Computed values

* Zn2STe (11-20) in P3m1, 8.1 Å thick film: PBE+D3 electron affinity 3.44 eV
* Ga5AlAs6 in Cm, (010) surface, 12.2 Å film: HSE06@PBE ionization energy 5.35 eV
* Ru2CrZr (110) in P4/mmm, 8.9 Å thick film: RPBE (remark: doubtful: it includes the strain energy of another functional's geometry) surface energy 1.93 J/m²
* Cu3AgO2 in R-3m: r²SCAN electron effective mass 1.00 electron masses
* half-Heusler PtYSb, V_Pt^{0} center, periodic cell with 24 atoms: HSE06@PBE calculated widest gap near the Fermi level 0.318 eV, calculated gap between filled and empty levels 0.318 eV; vs expt.: undoped PtYSb (F-43m): band gap = 0.16 eV (high-temperature resistivity)
* MgO in Fm-3m: GW (G₀W₀@PBEsol) calculated band gap 6.93 eV; vs expt.: band gap = 7.8 eV (magnesia)
* InLi3 (110) in Fm-3m, 4.7 Å thick film: SevenNet-l3i5 (machine-learned potential) surface energy 0.44 J/m²
* AlInS3 in R3c: GGA-PBEsol hole mass (harmonic mean over directions) 0.650 m_e, shear modulus (Hill average) 39.61 GPa, Young's modulus (Hill average) 103.5 GPa, elastic constant C11 155.0 GPa, elastic constant C12 73.15 GPa